Calculated properties

crystal  space group  system  theory  result  experiment
cubic silver tetracyanoborate (AgBC4N4)  P-43m  -  DFT-PBEsol  polycrystalline shear modulus in the Voigt-Reuss-Hill approximation 4.30 GPa; VRH-averaged elastic modulus E 12.48 GPa; C11 45.70 GPa; C12 40.90 GPa; C44 6.35 GPa  -
orthorhombic copper magnesium selenide CuMgSe2  Cmc21  -  PET-OMat-S (machine-learned potential)  polycrystalline shear modulus in the Voigt-Reuss-Hill approximation 10.55 GPa; VRH-averaged elastic modulus E 29.66 GPa; νH 0.405; isotropic aggregate VP 3.806 km/s; transverse elastic wave velocity in the polycrystal 1.518 km/s; θD from the mean sound velocity 181.9 K  -
tetragonal scandium copper oxide ScCu2O4  I41/a  -  MACE-MPA-0 (machine-learned potential)  polycrystalline shear modulus in the Voigt-Reuss-Hill approximation 62.14 GPa; VRH-averaged elastic modulus E 166.0 GPa; C11 256.1 GPa; C12 123.1 GPa; C13 108.0 GPa; C33 330.6 GPa  -
tetragonal manganese iron hafnium germanide MnFeHfGe2  I-4m2  -  PET-OMat-S (machine-learned potential)  polycrystalline shear modulus in the Voigt-Reuss-Hill approximation 27.90 GPa; VRH-averaged elastic modulus E 78.57 GPa; C11 159.3 GPa; C12 158.6 GPa; C13 105.9 GPa; C33 219.6 GPa  -
trigonal HgMnSeTe  P3m1  -  SevenNet-0 (machine-learned potential)  polycrystalline shear modulus in the Voigt-Reuss-Hill approximation 9.20 GPa; VRH-averaged elastic modulus E 25.78 GPa; C11 54.41 GPa; C12 37.02 GPa; C13 35.41 GPa; C33 65.54 GPa  -
tetragonal Ca4SbS2Cl  I4/mmm  cell parameters taken from Ca4AsS2Cl  DFT-PBEsol  polycrystalline shear modulus in the Voigt-Reuss-Hill approximation 35.21 GPa; VRH-averaged elastic modulus E 88.57 GPa; C11 153.3 GPa; C12 20.93 GPa; C13 20.29 GPa  -
monoclinic potassium rubidium copper bromide KRb5Cu2Br4  C2/m  cell parameters taken from KRb5Au2Br4  PET-MAD-S 1.6 (machine-learned potential)  polycrystalline shear modulus in the Voigt-Reuss-Hill approximation 6.29 GPa; VRH-averaged elastic modulus E 15.90 GPa; νH 0.263; isotropic aggregate VP 2.517 km/s; transverse elastic wave velocity in the polycrystal 1.426 km/s; θD from the mean sound velocity 137.1 K  -
trigonal calcium cadmium oxide Ca2CdO3  P-3m1  -  MACE-MPA-0 (machine-learned potential)  polycrystalline shear modulus in the Voigt-Reuss-Hill approximation 56.17 GPa; VRH-averaged elastic modulus E 143.9 GPa; C11 194.2 GPa; C12 70.96 GPa; C13 65.04 GPa; C33 193.6 GPa  -
rhombohedral mercury beryllium selenide Hg2Be3Se5  R3m  -  SevenNet-0 (machine-learned potential)  polycrystalline shear modulus in the Voigt-Reuss-Hill approximation 17.13 GPa; VRH-averaged elastic modulus E 46.85 GPa; C11 83.22 GPa; C12 43.31 GPa; C13 41.24 GPa; C33 118.7 GPa  -
rhombohedral intermetallic Ba4AgAu2Bi  R3m  75% unlike-species pairs, R3m ordering  PET-OMat-S (machine-learned potential)  polycrystalline shear modulus in the Voigt-Reuss-Hill approximation 9.49 GPa; VRH-averaged elastic modulus E 25.21 GPa; highest Γ-point phonon frequency of the simulation cell 89.27 cm-1; total-energy difference E − E(ordered R-3m) -0.310 meV per atom; νH 0.328; isotropic aggregate VP 2.255 km/s  -
hexagonal intermetallic TiCoSn  P-62m  -  PET-OMat-S (machine-learned potential)  polycrystalline shear modulus in the Voigt-Reuss-Hill approximation 56.92 GPa; VRH-averaged elastic modulus E 150.6 GPa; C11 211.8 GPa; C12 133.8 GPa; C13 104.5 GPa; C33 179.6 GPa  -
orthorhombic Cd2Zn2SeTe3  Pmm2  -  Stillinger-Weber (force field)  polycrystalline shear modulus in the Voigt-Reuss-Hill approximation 22.65 GPa; VRH-averaged elastic modulus E 59.32 GPa; highest Γ-point phonon frequency of the simulation cell 294.4 cm-1; total-energy difference E − E(ordered Fmm2) 4.015 meV per atom; νH 0.309; isotropic aggregate VP 3.774 km/s  -
tetragonal Ba2Sr2SiGe  P-4m2  -  PET-MAD-S 1.6 (machine-learned potential)  polycrystalline shear modulus in the Voigt-Reuss-Hill approximation 14.67 GPa; VRH-averaged elastic modulus E 37.42 GPa; C11 46.24 GPa; C12 26.00 GPa; C13 11.01 GPa; C33 61.27 GPa  -
tetragonal intermetallic NbRh4Al5  P4/mmm  -  PET-OMAD-S (machine-learned potential)  polycrystalline shear modulus in the Voigt-Reuss-Hill approximation 92.97 GPa; VRH-averaged elastic modulus E 237.5 GPa; C11 294.4 GPa; C12 116.8 GPa; C13 131.2 GPa; C33 254.2 GPa  -
Ti4Ag3AuHg8  I4/mmm  -  MACE-MPA-0 (machine-learned potential)  polycrystalline shear modulus in the Voigt-Reuss-Hill approximation 27.50 GPa; VRH-averaged elastic modulus E 74.27 GPa; C11 106.0 GPa; C12 69.70 GPa; C13 74.03 GPa; C33 96.72 GPa  -
tetragonal intermetallic ZnOsPd6  P4/mmm  -  MACE-MPA-0 (machine-learned potential)  polycrystalline shear modulus in the Voigt-Reuss-Hill approximation 70.16 GPa; VRH-averaged elastic modulus E 185.6 GPa; C11 238.3 GPa; C12 150.3 GPa; C13 143.0 GPa; C33 224.8 GPa  -
CaMnF6  P312  -  DFT-PBEsol  polycrystalline shear modulus in the Voigt-Reuss-Hill approximation 18.70 GPa; VRH-averaged elastic modulus E 49.03 GPa; max. atomic spin moment ms 2.684 μB; energy difference ΔE with respect to the R-3 phase 9.17 meV per atom; νH 0.311; isotropic aggregate VP 4.621 km/s  -
tetragonal distrontium iridium tetroxide (Sr2IrO4)  I4/mmm  -  SevenNet-l3i5 (machine-learned potential)  polycrystalline shear modulus in the Voigt-Reuss-Hill approximation 56.22 GPa; VRH-averaged elastic modulus E 147.6 GPa; C11 251.1 GPa; C12 75.45 GPa; C13 72.95 GPa; C33 236.3 GPa  -
tetragonal intermetallic HfRu6Sn  P4/mmm  -  PET-OMat-S (machine-learned potential)  polycrystalline shear modulus in the Voigt-Reuss-Hill approximation 66.70 GPa; VRH-averaged elastic modulus E 181.7 GPa; C11 267.9 GPa; C12 194.4 GPa; C13 191.6 GPa; C33 282.9 GPa  -
tetragonal intermetallic MnFeNi6  P4/mmm  -  PET-OMat-S (machine-learned potential)  polycrystalline shear modulus in the Voigt-Reuss-Hill approximation 93.25 GPa; VRH-averaged elastic modulus E 236.5 GPa; C11 242.5 GPa; C12 131.8 GPa; C13 134.7 GPa; C33 242.9 GPa  -
SnGePb4  P3m1  -  PET-OMAD-S (machine-learned potential)  polycrystalline shear modulus in the Voigt-Reuss-Hill approximation 10.12 GPa; VRH-averaged elastic modulus E 27.51 GPa; C11 46.14 GPa; C12 26.67 GPa; C13 23.29 GPa; C33 52.99 GPa  -
CdTi2Mo  P4/mmm  -  PET-MAD-S 1.6 (machine-learned potential)  polycrystalline shear modulus in the Voigt-Reuss-Hill approximation 52.38 GPa; VRH-averaged elastic modulus E 136.0 GPa; C11 200.7 GPa; C12 91.20 GPa; C13 75.54 GPa; C33 144.5 GPa  -
tetragonal intermetallic FeIrPdMn  I-4m2  -  PET-OMat-S (machine-learned potential)  polycrystalline shear modulus in the Voigt-Reuss-Hill approximation 74.97 GPa; VRH-averaged elastic modulus E 180.2 GPa; C11 144.8 GPa; C12 44.48 GPa; C13 89.63 GPa; C33 227.9 GPa  -
triclinic Al3SiCP2N  P1  -  MACE-MPA-0 (machine-learned potential)  polycrystalline shear modulus in the Voigt-Reuss-Hill approximation 51.56 GPa; VRH-averaged elastic modulus E 133.6 GPa; highest Γ-point phonon frequency of the simulation cell 627.8 cm-1; relative energy taking the Pm atomic ordering with 62% unlike-species pairs as zero 95.46 meV per atom; νH 0.295; hardness (Vickers, empirical estimate) 7.785 GPa  -
trigonal hafnium tin selenide Hf2SnSe6  P-31m  -  BEEF-vdW  polycrystalline shear modulus in the Voigt-Reuss-Hill approximation 11.59 GPa; VRH-averaged elastic modulus E 29.30 GPa; C11 85.85 GPa; C12 24.34 GPa; C13 4.09 GPa; C33 15.45 GPa  -
tetragonal intermetallic TaPt2Al3  P4/mmm  -  PET-OMat-S (machine-learned potential)  polycrystalline shear modulus in the Voigt-Reuss-Hill approximation 42.17 GPa; VRH-averaged elastic modulus E 116.8 GPa; C11 207.7 GPa; C12 139.8 GPa; C13 162.2 GPa; C33 187.7 GPa  -
cubic intermetallic MgNbOsAl  F-43m  -  vdW-DF  polycrystalline shear modulus in the Voigt-Reuss-Hill approximation 68.41 GPa; VRH-averaged elastic modulus E 179.6 GPa; C11 204.9 GPa; C12 136.8 GPa; C44 108.8 GPa  -
C40 vanadium disilicide  P6422  -  MACE-MPA-0 (machine-learned potential)  polycrystalline shear modulus in the Voigt-Reuss-Hill approximation 148.8 GPa; VRH-averaged elastic modulus E 365.7 GPa; C11 424.9 GPa; C12 97.03 GPa; C13 129.3 GPa; C33 467.5 GPa  shear modulus = 147.9 GPa (single crystal, Hill average of measured single-crystal elastic constants), Young's modulus = 342.6 GPa (single crystal, Hill average of measured single-crystal elastic constants), C11 = 357.8 GPa (experimental value quoted from Chu et al. 1996), C12 = 50.6 GPa (experimental value quoted from Chu et al. 1996), C13 = 68.1 GPa (experimental value quoted from Chu et al. 1996), C33 = 422.3 GPa (experimental value quoted from Chu et al. 1996)
tetragonal intermetallic LaNiGa5  P4/mmm  -  SevenNet-0 (machine-learned potential)  polycrystalline shear modulus in the Voigt-Reuss-Hill approximation 25.68 GPa; VRH-averaged elastic modulus E 69.25 GPa; C11 111.6 GPa; C12 55.79 GPa; C13 57.00 GPa; C33 123.5 GPa  -
orthorhombic intermetallic Pd2CuSn  Pmma  -  PET-MAD-S 1.6 (machine-learned potential)  polycrystalline shear modulus in the Voigt-Reuss-Hill approximation 36.83 GPa; VRH-averaged elastic modulus E 100.7 GPa; νH 0.367; isotropic aggregate VP 4.070 km/s; transverse elastic wave velocity in the polycrystal 1.865 km/s; θD from the mean sound velocity 251.0 K  -
CuAsS  Pbcn  -  PET-OMat-S (machine-learned potential)  polycrystalline shear modulus in the Voigt-Reuss-Hill approximation 27.64 GPa; VRH-averaged elastic modulus E 72.92 GPa; νH 0.319; isotropic aggregate VP 4.661 km/s; transverse elastic wave velocity in the polycrystal 2.401 km/s; θD from the mean sound velocity 296.4 K  -
trigonal BaRhO6Br  P312  cell parameters taken from BaRhO6I  MACE-MPA-0 (machine-learned potential)  polycrystalline shear modulus in the Voigt-Reuss-Hill approximation 11.73 GPa; VRH-averaged elastic modulus E 33.04 GPa; C11 85.92 GPa; C12 69.19 GPa; C13 32.54 GPa; C33 103.7 GPa  -